First-principles data

Within DFT-r2SCAN, L12 MnNi₃ (Pm-3m, #221) (uniaxially strained by +1% along [001]) is found to have a magnetic moment of 1.39 μB/atom. Measurements on unstrained Ni0.75Mn0.25 (Pm-3m) find a saturation moment per atom of 1.02 μB (atomically ordered).
KSnAs (R3m) was studied in DFT-PBEsol, where its volume equals 31.0 Å³/atom. Experimentally, KSnAs (P63mc) has a volume of 31.13 Å³/atom (diffraction).